Simulation summary

GW (G₀W₀@PBE) run on cubic ordered GaAs0.75P0.25 in P-43m finished: theoretical energy band gap = 1.2 eV [observed: GaAs0.75P0.25 (alloy, F-43m): band gap = 1.72 eV (film, photoluminescence)]
PBE run on Co2P in P-62m finished: density of states within about 0.4 eV of the Fermi energy = 0.989 states/eV per atom, spin polarization ratio near the Fermi energy = -59.12 %, maximum spin magnetic moment on a single atom = 0.818 μ_B
rev-vdW-DF2 run on Ta2AsP, (010) film, about 8 Å thick ({100} on the underlying tetragonal axes), with Sb for the outermost As finished: density of states within about 0.2 eV of the Fermi energy = 0.589 states/eV per atom
PBE run on C11b WSi2, (101) surface plane, 9.0 Å thick finished: density of states within about 0.2 eV of the Fermi energy = 0.448 states/eV per atom
PBEsol run on orthorhombic As2 Ga3 P1 in Imm2, (100) surface plane, 5.9 Å thick finished: CBM depth below vacuum = 4.9 eV
MACE-MPA-0 (machine-learned potential) run on monoclinic Ag1 Cu7 O4 in P2/m, point defect P_O (4-fold site), 1 in every 8 substituted finished: substitution energy E_sub = 2.0 eV
LDA run on Mo2SSe3 in P3m1, Nb substituting for Mo (next to 6 Se), 25% Nb (remark: doubtful) finished: total magnetic moment per cell = 0.003 μ_B, maximum spin magnetic moment on a single atom = 0.001 μ_B
r2SCAN run on CsRbCl2 in P-3m1, (10-10) surface, 16.0 Å film finished: CBM depth below vacuum = 1.3 eV
r2SCAN+SOC run on In4Te2SeS in Pm, sheet, 1 layer finished: CBM depth below vacuum = 4.1 eV
MACE-MPA-0 (machine-learned potential) run on rhombohedral ordered Ga0.2Al0.8Sb in R3m finished: mean atomic volume = 30 Å^3/atom
r2SCAN run on trigonal ordered ScTe0.5Se0.5 in P3m1, point defect S_Te (site 2 of 3), 1 in every 9 substituted finished: density of states within about 0.4 eV of the Fermi energy = 0.510 states/eV per atom
PBEsol run on monoclinic ordered Sn0.5Ge0.25Si0.25O2 in P2/m, point defect Si_Ge^0, 48-atom simulation cell finished: average outward displacement of the defect's nearest neighbors = -0.081 Å, maximum atomic displacement in the host lattice = 0.090 Å
PBEsol run on monoclinic O7 Sc2 Si1 Ti1 in Cm finished: bulk modulus K = 146 GPa
PET-OMat-S (machine-learned potential) run on hexagonal ordered Si0.5Sn0.5 in P63/mmc (remark: doubtful: it relaxed to a cell whose proportions differ from the given one's by over 8%) finished: mean atomic volume = 23 Å^3/atom
PBEsol run on SnSiGe2 in P-4m2, Sb substituting for Ge, 25% Sb finished: unit-cell parameter c = 5.731 Å, doped-site bond distance d_avg, averaged over the 4 nearest neighbours = 2.726 Å, relative change in volume per atom = 6.527 %
LDA run on cubic Ni1 Si2 in Fm-3m, (111) surface plane, 15.6 Å thick finished: density of states within about 0.2 eV of the Fermi energy = 0.323 states/eV per atom
MS2 run on orthorhombic Mg1 O3 Si1 in Imm2, point defect Al_Si (site 1 of 2), doped with 25% aluminum finished: theoretical largest Eg near the Fermi energy = 4.774 eV, theoretical HOMO-LUMO energy gap ΔEHL = 0.000 eV [observed: undoped Mg1 O3 Si1 (enstatite, Pbca): band gap = 8.8 eV (300 K, normal-incidence specular reflectance)]
PBE run on β-Mn2V2O7 in C2/m, (110) surface plane, 5.1 Å thick finished: magnetic moment = 0.9 Bohr magnetons per atom
PBEsol run on Ag2ClBr in R-3m, neutral Br vacancy, under -1.5% of biaxial strain in the (0001) plane ({111} on the underlying cubic axes), 28-atom cell, from the pure elements (remark: doubtful: it includes the strain energy of another functional's geometry) finished: formation enthalpy = 2.7 eV
RPBE run on orthorhombic ordered Hf0.2Ti0.8N in Immm finished: theoretical energy band gap = 0.0 eV
MACE-MPA-0 (machine-learned potential) run on tetragonal Br1 Fe2 P1 in P4mm (remark: doubtful: it includes the strain energy of another functional's geometry) finished: E_f = 0.0 eV/atom
PBE run on rhombohedral Bi1 Ni2 Sb1 Y2 in R3m, (11-20) surface plane, 4.5 Å thick finished: theoretical energy band gap = 0.3 eV
RPBE run on stishovite (SiO2) in P42/mnm, (001) surface plane, 4.0 Å thick finished: CBM depth below vacuum = 4.9 eV [observed: SiO2 (amorphous): electron affinity = 0.9 eV (300 K, approximate)]
PBE run on rhombohedral BiFeO3 in R3c, point defect V_Bi^0, 30-atom simulation cell finished: theoretical HOMO-LUMO energy gap ΔEHL = 0.000 eV